[PBEsol+U] MoV2O8 in No. 35, -0.75% uniaxial strain parallel to [100]: volume = 12.9 Å³/atom; vs measured: unstrained MoV2O8 (Cmm2): volume = 13.18 Å³/atom (diffraction)
[LDA (VWN)] face-centered cubic metallic rhodium, +1% uniaxial strain parallel to [110]: theoretical band gap = 0.00 eV; vs measured: unstrained Rh (Fm-3m): band gap = 0 eV (a metal, no gap)
[vdW-DF2] TaPb2 in Fddd, +2% uniaxial strain along [010]: density of states within about 0.4 eV of the Fermi level = 0.568 states/eV per atom
[MACE-MPA-0 (machine-learned potential)] Al4AuNiSr2 in No. 38, biaxially strained by -2% in the (001) plane: volume = 21.5 Å³/atom
[vdW-DF-C09] ZnAuCuPd2 in No. 63: theoretical band gap = 0.00 eV
[PET-MAD-S 1.6 (machine-learned potential)] CaRbClBr2 in No. 63, in the KCaClBr2 lattice: bulk modulus = 27 GPa
[revM06] MnLi2Cl4 in No. 121, ++− spin pattern: net moment = 0.24 μB/atom
[rVV10] C4H10O in P1, at 6 GPa: theoretical smallest direct gap = 6.344 eV
[PET-OMat-S (machine-learned potential)] AlAg2Ti3 in No. 123: volume = 16.8 Å³/atom
[r2SCAN+D3(BJ)] AlScSb2 in No. 186: volume = 27.7 Å³/atom
[MACE-MPA-0+D3(BJ) (machine-learned potential)] GaAlLi2K4P4 in No. 23, +1.5% biaxial (001) strain at constant perpendicular cell length: energy relative to the unstrained cell = 2.768 meV/atom, mean in-plane stress, positive in tension = 1.293 GPa
[PET-OMat-S (machine-learned potential)] CdCu4Zr in No. 216: shear modulus (Hill average) = 54.60 GPa, Young's modulus (Hill average) = 141.9 GPa, elastic constant C11 = 172.2 GPa, elastic constant C12 = 90.85 GPa, elastic constant C44 = 66.53 GPa, Poisson's ratio (Hill average) = 0.299
[PET-MAD-S 1.6 (machine-learned potential)] Ga3InAs3Sb in No. 156, in the InGa3P3Sb lattice: elastic constant C44 = 26.16 GPa, Poisson's ratio (Hill average) = 0.325, longitudinal speed of sound in a polycrystal = 4.663 km/s, transverse speed of sound in a polycrystal = 2.373 km/s, elastic Debye temperature = 275.8 K
[HSE] InAl5N2As4 in No. 156: theoretical band gap = 0.00 eV
[r²SCAN] SnBaCl4 in No. 123: mean electron mass = 0.46 m_e
[DSH] mercury oxide in No. 154, biaxially strained by +1.5% in the (10-10) plane: theoretical smallest direct gap = 3.485 eV
[HSE] LiLa2RuO6 in P21/c, +2.4% biaxial strain in the (001) plane: net moment = 0.30 μB/atom
[TASK] Al7Sb5As2 in No. 160, biaxially strained by -2% in the (0001) plane: theoretical band gap = 1.51 eV
[PBEsol+SOC] InCoTiHf in No. 99: density of states within about 0.2 eV of the Fermi level = 1.243 states/eV per atom, largest spin moment on one atom = 0.386 μB, largest orbital moment on one atom, in size = 0.024 μB
[rSCAN] LiAlW2O8 in P-3m1: theoretical smallest direct gap = 5.059 eV
[r²SCAN] HfZnS3 in No. 148, at 6 GPa: volume = 18.7 Å³/atom
[HSE06+D3(BJ)] Mo3VS7Se in No. 8: volume = 16.7 Å³/atom
[DFT-LDA] Mo2MgCaN6 in No. 1, biaxially strained by +2% in the (010) plane: theoretical smallest direct gap = 0.411 eV
[PET-MAD-S 1.6 (machine-learned potential)] GaRu2V in No. 221: shear modulus (Hill average) = 102.4 GPa, Young's modulus (Hill average) = 263.8 GPa, highest zone-centre vibration of the computed cell = 345.5 cm⁻¹, energy relative to the Fm-3m order = 57.84 meV/atom, Poisson's ratio (Hill average) = 0.288, longitudinal speed of sound in a polycrystal = 5.875 km/s